[DFT-r2SCAN] YSc2InN4 [Pmm2], +1% biaxial strain in the (010) plane: unit-cell edge length a = 3.324 angstrom, lattice constant b = 4.630 angstrom, lattice constant c = 6.636 angstrom, ρ_calc = 5.686 g/cm3, average nearest-neighbor distance = 2.290 angstrom, distance from scandium to the closest atom in its first coordination shell = 2.267 angstrom
[DFT-r2SCAN] monoclinic SrO2 [#15], -1.5% biaxial strain in the (001) plane: unit-cell edge length a = 7.146 angstrom, lattice constant b = 3.765 angstrom, lattice constant c = 7.518 angstrom, ρ_calc = 4.466 g/cm3, average nearest-neighbor distance = 1.841 angstrom, distance from oxygen to the closest atom in its first coordination shell = 1.500 angstrom; vs expt.: unstrained SrO2 (tetragonal, I4/mmm): density 4.78 g/cm³ (298 K)
[DFT-HSE06] tetragonal ordered Mg0.25Hg0.25Zn0.5Te [#115]: unit-cell edge length a = 4.467 angstrom, lattice constant c = 12.71 angstrom, ρ_calc = 5.670 g/cm3, average nearest-neighbor distance = 2.711 angstrom
[DFT-r2SCAN] Sr2CuO3 [Immm]: unit-cell edge length a = 3.510 angstrom, lattice constant b = 3.927 angstrom, lattice constant c = 12.60 angstrom, ρ_calc = 5.486 g/cm3, average nearest-neighbor distance = 2.134 angstrom; vs expt.: a = 12.709, b = 3.914, c = 3.499 Å (orthorhombic, linear Cu-O chains, powder X-ray diffraction, on the paper's own axes)